Computed values

According to DFT-r2SCAN, LaAlSi2 (P-3m1) has an rms displacement of La along c at 298 K of 0.074 Å, a u_rms of La perpendicular to c at 298 K of 0.080 Å, an rms displacement of Al along c at 298 K of 0.089 Å, a u_rms of Al perpendicular to c at 298 K of 0.088 Å, an rms displacement of Si along c at 298 K of 0.087 Å and a u_rms of Si perpendicular to c at 298 K of 0.085 Å.

At the DFT-HSE06 level, U(BH4)4 (Cmcm) shows an electronic dielectric constant of 3.21, a n of 1.79, a double refraction of 0.041, a reflectance R (hν < Eg) of 0.080 and a high-frequency polarizability α∞ of 18.0 Å³ per formula unit.

According to DFT-r2SCAN, BaFe2As2 (I4/mmm) has a magnetic moment per atom of 0.00 Bohr magnetons per atom.

At the r2SCAN+SOC level, hole transport in BaSnGe3O9 (P-6c2) shows a Seebeck coefficient S at T = 600 K and doping concentration 1e+18 cm⁻³ of 779 μV/K, a Seebeck coefficient S at T = 600 K and doping concentration 1e+19 cm⁻³ of 581 μV/K, a Seebeck coefficient S at T = 600 K and doping concentration 1e+20 cm⁻³ of 382 μV/K and a Seebeck coefficient S at T = 600 K and doping concentration 1e+21 cm⁻³ of 183 μV/K.

According to r2SCAN+SOC, CB electrons in NaCu2NbS4 (Ama2) has a Seebeck coefficient S at T = 600 K and doping concentration 1e+18 cm⁻³ of -718 μV/K, a Seebeck coefficient S at T = 600 K and doping concentration 1e+19 cm⁻³ of -520 μV/K, a Seebeck coefficient S at T = 600 K and doping concentration 1e+20 cm⁻³ of -323 μV/K and a Seebeck coefficient S at T = 600 K and doping concentration 1e+21 cm⁻³ of -137 μV/K.

According to PBEsol+SOC, Ni2PdSb6 (P-31m) has an energy of the highest-frequency phonon mode of 31 meV.

According to DFT-r2SCAN, MnP-type ZrTe (Pnma) (T = 600 K) has a size of cubic forces relative to harmonic forces in per cent for classical thermal motion of 23, a 4ph percentage of the scattering rate of heat-carrying modes of 8 and a Wigner coherence term as a percentage of total κL of 4.

According to DFT-r2SCAN, GaAl3As4 (P-43m) has a powder d_eff of 34.2 pm/V, a largest nonlinear optical coefficient d with fundamental and second harmonic polarised in the same direction of 46.7 pm/V, a n of 2.994 and a Miller δ of 0.068 pm/V. Measurements on Al0.75Ga0.25As (alloy, F-43m) find a refractive index of 3.027 (film, at 1550 nm, m-line grating coupling).

At the DFT-r2SCAN level, CuMgO2 (Cmme) shows a magnetic moment per atom of 0.00 Bohr magnetons per atom.

According to DFT-r2SCAN, AlP (P42/mnm) (T = 600 K) has a lattice thermal conductivity κL of an individual 100 nm crystallite along the a axis of 11 W m-1 K-1, a lattice thermal conductivity along the b axis within a single 100 nm grain of 11 W m-1 K-1 and a c-axis lattice thermal conductivity of a single 100 nm grain of 17 W m-1 K-1.

At the DFT-r2SCAN level, 4M-YSeF (T = 300 K) shows an a-axis phonon thermal conductivity κph of 2.1 W m-1 K-1, a κL,b of 3.7 W m-1 K-1 and a κ_lat (c axis) of 2.2 W m-1 K-1.

At the DFT-HSE06 level, hole transport in Sm3AuO6 (P-1) shows a Seebeck coefficient S at T = 600 K and doping concentration 1e+18 cm⁻³ of 753 μV/K, a Seebeck coefficient S at T = 600 K and doping concentration 1e+19 cm⁻³ of 555 μV/K, a Seebeck coefficient S at T = 600 K and doping concentration 1e+20 cm⁻³ of 359 μV/K and a Seebeck coefficient S at T = 600 K and doping concentration 1e+21 cm⁻³ of 178 μV/K.

At the DFT-r2SCAN level, SrLaAlO4 (I4mm) shows an ordinary refractive index of 1.996 and a refractive index for light polarized along the c axis of 2.013. In experiments on SrLaAlO4 (alloy, I4/mmm), the refractive index is 1.9754 (in the basal plane, ellipsometry at 488 nm) and the refractive index is 1.996 (along c, ellipsometry at 488 nm).

At the DFT-r2SCAN level, Zr2S (Pnnm) shows a F_vib(50 K) of 37 meV/atom, a F_vib(100 K) of 35 meV/atom, a F_vib(200 K) of 21 meV/atom, a F_vib(298 K) of -4 meV/atom, a F_vib(600 K) of -122 meV/atom and a F_vib(1000 K) of -337 meV/atom.

At the r2SCAN and r2SCAN+rVV10 level, KBaPSe4 (Pnma) shows a highest polar LO phonon frequency of 460 cm-1.

According to DFT-r2SCAN, Li2SeO4·H2O (P21) has a cV(298 K) of 0.905 J g⁻¹ K⁻¹.

According to DFT-r2SCAN, GdOCl (P4/nmm) has a F_vib(50 K) of 44 meV/atom, a F_vib(100 K) of 41 meV/atom, a F_vib(200 K) of 26 meV/atom, a F_vib(298 K) of 2 meV/atom, a F_vib(600 K) of -114 meV/atom and a F_vib(1000 K) of -326 meV/atom.

According to r2SCAN+SOC, CB electrons in CaPd2F6 (C2/c) (remark: The undoped crystal's own electrons and holes change the coefficient by 10 μV/K or more up to 10¹⁸ per cm³ at 600 K and up to 10¹⁹ at 900 K, and the second set's often at heavier doping and lower temperature too. Those values, of which some even have their sign reversed, hang on the gap, and on giving electrons and holes the same relaxation time. r2SCAN usually makes a gap too narrow. HSE06 gives these bands a gap of 2.71 eV) has a Seebeck coefficient S at T = 600 K and doping concentration 1e+18 cm⁻³ of -766 μV/K, a Seebeck coefficient S at T = 600 K and doping concentration 1e+19 cm⁻³ of -581 μV/K, a Seebeck coefficient S at T = 600 K and doping concentration 1e+20 cm⁻³ of -383 μV/K and a Seebeck coefficient S at T = 600 K and doping concentration 1e+21 cm⁻³ of -189 μV/K.

According to HSE06+SOC, electrons in RbGeBr3 (Pna21) has a Seebeck coefficient S at T = 600 K and doping concentration 1e+18 cm⁻³ of -589 μV/K, a Seebeck coefficient S at T = 600 K and doping concentration 1e+19 cm⁻³ of -395 μV/K, a Seebeck coefficient S at T = 600 K and doping concentration 1e+20 cm⁻³ of -226 μV/K and a Seebeck coefficient S at T = 600 K and doping concentration 1e+21 cm⁻³ of -105 μV/K.

According to DFT-r2SCAN, BaCuMgF7 (P21/c) has a square root of the a-axis mean-square displacement of Mg at 298 K of 0.088 Å, a b-axis RMS displacement of Mg at 298 K of 0.085 Å, an rms displacement of Mg along c at 298 K of 0.083 Å, a square root of the a-axis mean-square displacement of F at 298 K of 0.106 Å, a b-axis RMS displacement of F at 298 K of 0.102 Å and an rms displacement of F along c at 298 K of 0.103 Å.

At the HSE06+SOC level, holes in SrGeWO6 (P312) shows a Seebeck coefficient S at T = 300 K and doping concentration 1e+18 cm⁻³ of 791 μV/K, a Seebeck coefficient S at T = 300 K and doping concentration 1e+19 cm⁻³ of 592 μV/K, a Seebeck coefficient S at T = 300 K and doping concentration 1e+20 cm⁻³ of 396 μV/K and a Seebeck coefficient S at T = 300 K and doping concentration 1e+21 cm⁻³ of 208 μV/K.

At the DFT-r2SCAN level, BaSiF6 (R-3m) (remark: has imaginary modes) shows a static εr of 7.3.

According to DFT-r2SCAN, CuScSnS4 (Imma) (T = 600 K) has a size of cubic forces relative to harmonic forces in per cent for classical thermal motion of 28, a 4ph percentage of the scattering rate of heat-carrying modes of 16 and a Wigner coherence term as a percentage of total κL of 14.

At the DFT-r2SCAN level, Sr2SnO2S2 (C2/m) shows a square root of the a-axis mean-square displacement of Sr at 298 K of 0.104 Å, a b-axis RMS displacement of Sr at 298 K of 0.089 Å, an rms displacement of Sr along c at 298 K of 0.095 Å, a square root of the a-axis mean-square displacement of Sn at 298 K of 0.069 Å, a b-axis RMS displacement of Sn at 298 K of 0.092 Å and an rms displacement of Sn along c at 298 K of 0.094 Å.

According to r2SCAN+rVV10, AgCuZnSiTe4 (I-4) has an rms displacement of Si along c at 298 K of 0.103 Å, a u_rms of Si perpendicular to c at 298 K of 0.105 Å, an rms displacement of Te along c at 298 K of 0.111 Å and a u_rms of Te perpendicular to c at 298 K of 0.114 Å.

At the HSE06+SOC level, electrons in SrZnOTe (P63mc) shows a Seebeck coefficient S at T = 600 K and doping concentration 1e+18 cm⁻³ of -397 μV/K, a Seebeck coefficient S at T = 600 K and doping concentration 1e+19 cm⁻³ of -210 μV/K and a Seebeck coefficient S at T = 600 K and doping concentration 1e+20 cm⁻³ of -112 μV/K.

At the DFT-r2SCAN level, Cu2ZnGeSe2S2 (Fmm2) (T = 600 K) shows an ω at 50% κph accumulation (100 nm grains) of 47 cm-1 and an ω at 90% κph accumulation (100 nm grains) of 98 cm-1.

According to DFT-r2SCAN, Mg3Sn2O7 (Cmc21) (remark: has imaginary modes; without LO-TO splitting) has a highest-frequency Γ mode without LO–TO splitting of 709 cm-1.

At the DFT-r2SCAN level, KSmP2S6 (P21) (remark: signs depend on the cell's orientation) shows a lattice-mediated part of the Pockels coefficient r12 of 0.87 pm/V, a lattice-mediated part of the Pockels coefficient r22 of -0.04 pm/V, a lattice-mediated part of the Pockels coefficient r61 of 0.48 pm/V, a lattice-mediated part of the Pockels coefficient r41 of -0.30 pm/V, a lattice-mediated part of the Pockels coefficient r32 of -0.32 pm/V and a lattice-mediated part of the Pockels coefficient r43 of -0.11 pm/V.

At the DFT-r2SCAN level, Dy3NiAlS7 (P63) shows a cV(298 K) of 0.339 J g⁻¹ K⁻¹.

At the DFT-r2SCAN level, AgTaS3 (Cmcm) (T = 300 K) shows a lattice thermal conductivity κL of an individual 100 nm crystallite along the a axis of 4.8 W m-1 K-1, a lattice thermal conductivity along the b axis within a single 100 nm grain of 0.76 W m-1 K-1 and a c-axis lattice thermal conductivity of a single 100 nm grain of 5.1 W m-1 K-1.

According to r2SCAN+SOC, hole transport in Zn(NO3)2 (R-3) (remark: The holes are so heavy that they may hop rather than move in bands, which the calculation assumes) has a maximum power factor divided by relaxation time at 300 K of 14 ×10¹⁰ W/(m K² s), a maximum power factor divided by relaxation time at 600 K of 15 ×10¹⁰ W/(m K² s) and a maximum power factor divided by relaxation time at 900 K of 14 ×10¹⁰ W/(m K² s).